| compound | system | theory | cell volume per atom [Å³/atom] | measured |
|---|---|---|---|---|
| orthorhombic PbCl$_{2}$ | at 2 GPa | DFT (PBEsol) | 24.1 | PbCl2 (Pnma) at ambient pressure: volume 25.91 Å³/atom (diffraction) |